First-principles data

DFT-PBEsol run on PdPt3Ge4 (Pm) finished: volumetric mass density = 12.67 g/cc, ⟨d_NN⟩ = 2.487 Å, cell length a = 5.740 Å, length of lattice vector b = 3.669 Å, c-axis length = 6.115 Å, β (conventional cell) = 90.07 °
r²SCAN+D3(BJ) run on W2Ta2SSe7 (Pm) finished: volumetric mass density = 8.644 g/cc, ⟨d_NN⟩ = 2.527 Å, cell length a = 5.822 Å, length of lattice vector b = 3.358 Å, c-axis length = 12.91 Å, β (conventional cell) = 90.12 °
DFT-PBEsol run on CuZnMg2O4 (Pm) finished: volumetric mass density = 4.115 g/cc, ⟨d_NN⟩ = 1.933 Å, cell length a = 5.324 Å, length of lattice vector b = 3.252 Å, c-axis length = 5.629 Å, β (conventional cell) = 90.27 °
DFT-PBE run on Al4Pt3 (C2/m) finished: volumetric mass density = 9.260 g/cc, ⟨d_NN⟩ = 2.475 Å, cell length a = 12.08 Å, length of lattice vector b = 3.669 Å, c-axis length = 6.070 Å, β (conventional cell) = 112.4 °
DFT (LDA) run on HfZr2TiO8 (I-4) finished: volumetric mass density = 7.025 g/cc, ⟨d_NN⟩ = 1.963 Å, cell length a = 4.976 Å, c-axis length = 10.25 Å, average bond length from Hf to its 4 closest atoms = 2.022 Å, average bond length from Zr to its 4 closest atoms = 2.107 Å
DFT-PBEsol run on ordered Mg0.5Zn0.5Se (P-4m2) finished: volumetric mass density = 4.242 g/cc, ⟨d_NN⟩ = 2.483 Å, average bond length from Zn to its 4 closest atoms = 2.459 Å, average bond length from Mg to its 4 closest atoms = 2.555 Å
DFT-PBE run on GaAlInN3 (Cm) finished: volumetric mass density = 5.543 g/cc, ⟨d_NN⟩ = 1.966 Å, cell length a = 12.22 Å, length of lattice vector b = 3.289 Å, c-axis length = 7.824 Å, β (conventional cell) = 104.9 °
DFT-PBEsol run on AlSc2YN4 (P2/m) finished: volumetric mass density = 4.773 g/cc, ⟨d_NN⟩ = 2.210 Å, cell length a = 5.502 Å, length of lattice vector b = 3.179 Å, c-axis length = 5.540 Å, β (conventional cell) = 109.9 °
DFT-PBEsol run on ordered CoSi0.75Ge0.25 (Im-3m) finished: volumetric mass density = 7.528 g/cc, ⟨d_NN⟩ = 2.414 Å, cell length a = 5.574 Å, average bond length from Si to its 8 closest atoms = 2.414 Å, average bond length from Ge to its 8 closest atoms = 2.414 Å
DFT-PBE run on Al5ScN6 (P31m) finished: volumetric mass density = 3.258 g/cc, ⟨d_NN⟩ = 1.913 Å, cell length a = 5.551 Å, c-axis length = 5.040 Å, average bond length from Al to its 4 closest atoms = 1.911 Å, average bond length from Sc to its 4 closest atoms = 2.104 Å
rVV10 run on Sn2W2S4Te3Se (P3m1) finished: volumetric mass density = 6.646 g/cc, ⟨d_NN⟩ = 2.680 Å, cell length a = 3.527 Å, c-axis length = 27.72 Å, average bond length from Se to its 3 closest atoms = 2.753 Å, average bond length from Te to its 3 closest atoms = 3.033 Å
DFT-PBEsol run on Ru3CoSi8 (Pm-3m) finished: volumetric mass density = 5.706 g/cc, ⟨d_NN⟩ = 2.321 Å, cell length a = 5.548 Å, average bond length from Co to its 8 closest atoms = 2.279 Å, average bond length from Ru to its 8 closest atoms = 2.446 Å
DFT-PBEsol run on Mg4SO3 (Pm-3m) finished: volumetric mass density = 3.157 g/cc, ⟨d_NN⟩ = 2.267 Å, cell length a = 4.535 Å, average bond length from O to its 6 closest atoms = 2.267 Å, average bond length from S to its 6 closest atoms = 2.267 Å
DFT-PBEsol run on B8As3PSb4 (I-4m2) finished: volumetric mass density = 5.598 g/cc, ⟨d_NN⟩ = 2.103 Å, cell length a = 7.019 Å, c-axis length = 9.987 Å, average bond length from As to its 4 closest atoms = 2.107 Å, average bond length from P to its 4 closest atoms = 2.029 Å
DFT-PBEsol run on NiCo5Mg12 (C222) finished: volumetric mass density = 3.583 g/cc, ⟨d_NN⟩ = 2.606 Å, cell length a = 5.159 Å, length of lattice vector b = 8.743 Å, c-axis length = 13.26 Å, average bond length from Ni to its 10 closest atoms = 2.620 Å
DFT-PBEsol run on NiPtCoFe (Cm) finished: volumetric mass density = 12.82 g/cc, ⟨d_NN⟩ = 2.506 Å, cell length a = 5.127 Å, length of lattice vector b = 8.266 Å, c-axis length = 5.142 Å, β (conventional cell) = 118.8 °
DFT-PBE run on Ga6Al2CaBa (C222) finished: volumetric mass density = 4.886 g/cc, ⟨d_NN⟩ = 2.778 Å, cell length a = 6.314 Å, length of lattice vector b = 11.04 Å, c-axis length = 6.336 Å, average bond length from Al to its 4 closest atoms = 2.678 Å
DFT-PBEsol run on ZrGeSi4N8 (F-43m) finished: volumetric mass density = 4.880 g/cc, ⟨d_NN⟩ = 1.899 Å, cell length a = 8.085 Å, average bond length from Ge to its 4 closest atoms = 1.917 Å, average bond length from Zr to its 4 closest atoms = 1.991 Å
DFT-PBEsol run on MgNa2SeS (I2_12_12_1) finished: volumetric mass density = 2.312 g/cc, ⟨d_NN⟩ = 2.654 Å, cell length a = 6.315 Å, length of lattice vector b = 6.330 Å, c-axis length = 13.03 Å, average bond length from Se to its 6 closest atoms = 2.784 Å
DFT-r2SCAN run on Ru2NbScSi2 (Pmn2_1) finished: volumetric mass density = 7.170 g/cc, ⟨d_NN⟩ = 2.526 Å, cell length a = 4.013 Å, length of lattice vector b = 6.335 Å, c-axis length = 7.218 Å, average bond length from Nb to its 16 closest atoms = 3.020 Å
DFT-r2SCAN run on Al8InScY2N12 (Cm) finished: volumetric mass density = 4.144 g/cc, ⟨d_NN⟩ = 1.935 Å, cell length a = 11.67 Å, length of lattice vector b = 9.958 Å, c-axis length = 5.697 Å, β (conventional cell) = 119.2 °
DFT-PBEsol run on ordered SnS1.5Te0.5 (R-3m) finished: volumetric mass density = 5.004 g/cc, ⟨d_NN⟩ = 2.639 Å, cell length a = 7.726 Å, c-axis length = 17.76 Å, average bond length from Te to its 3 closest atoms = 2.895 Å
DFT-PBEsol run on AlTaO4 (I41md) finished: volumetric mass density = 7.282 g/cc, ⟨d_NN⟩ = 1.908 Å, cell length a = 6.474 Å, c-axis length = 5.917 Å, average bond length from Al to its 6 closest atoms = 1.930 Å; vs experimental value: AlTaO4 (alumotantite, Pbcn): density 7.47 g/cm³
DFT-PBEsol run on Sn2Co3S2 (R-3m) finished: volumetric mass density = 7.574 g/cc, ⟨d_NN⟩ = 2.282 Å, cell length a = 5.291 Å, c-axis length = 12.98 Å, average bond length from Co to its 2 closest atoms = 2.136 Å; vs experimental value: density 7.29 g/cm³ (rhombohedral, 123 K, calculated from X-ray cell), a = 5.357, c = 13.127 Å (diffraction)
DFT-PBE run on SnRb2Br2I4 (Imm2) finished: volumetric mass density = 4.031 g/cc, ⟨d_NN⟩ = 3.065 Å, cell length a = 8.257 Å, length of lattice vector b = 11.74 Å, c-axis length = 8.135 Å, average bond length from Rb to its 12 closest atoms = 4.117 Å
DFT-PBEsol run on Y2ScGaN4 (C2/m) finished: volumetric mass density = 5.777 g/cc, ⟨d_NN⟩ = 2.221 Å, cell length a = 21.68 Å, length of lattice vector b = 3.257 Å, c-axis length = 5.729 Å, β (conventional cell) = 97.74 °
DFT-r2SCAN run on SnGeCSi9 (Cm) finished: volumetric mass density = 3.230 g/cc, ⟨d_NN⟩ = 2.240 Å, cell length a = 16.67 Å, length of lattice vector b = 3.787 Å, c-axis length = 7.637 Å, β (conventional cell) = 103.4 °
DFT-PBEsol run on quartz-type GeO2 finished: volumetric mass density = 4.251 g/cc, ⟨d_NN⟩ = 1.752 Å, cell length a = 4.987 Å, c-axis length = 5.691 Å, average bond length from Ge to its 4 closest atoms = 1.755 Å; vs experimental value: density 4.23 g/cm³ (trigonal, C8 type), a = 4.972, c = 5.648 Å (quartz type)
DFT-PBE run on CdPbCs2Br3Cl3 (Cmmm) finished: volumetric mass density = 4.221 g/cc, ⟨d_NN⟩ = 2.997 Å, cell length a = 10.94 Å, length of lattice vector b = 11.54 Å, c-axis length = 5.803 Å, average bond length from Cl to its 2 closest atoms = 2.791 Å
DFT-PBEsol run on ZnMg3Hg2Se6 (P1) finished: volumetric mass density = 5.321 g/cc, ⟨d_NN⟩ = 2.528 Å, cell length a = 7.280 Å, length of lattice vector b = 7.281 Å, c-axis length = 7.283 Å, average bond length from Zn to its 4 closest atoms = 2.458 Å
DFT-PBEsol run on Ti2HfC3 (Immm) finished: volumetric mass density = 8.005 g/cc, ⟨d_NN⟩ = 2.174 Å, cell length a = 3.118 Å, length of lattice vector b = 4.421 Å, c-axis length = 9.338 Å, average bond length from Ti to its 6 closest atoms = 2.191 Å
DFT-PBE run on NbMoTaVS8 (Pmmm) finished: volumetric mass density = 4.839 g/cc, ⟨d_NN⟩ = 2.391 Å, cell length a = 3.306 Å, length of lattice vector b = 8.373 Å, c-axis length = 8.396 Å, average bond length from V to its 6 closest atoms = 2.372 Å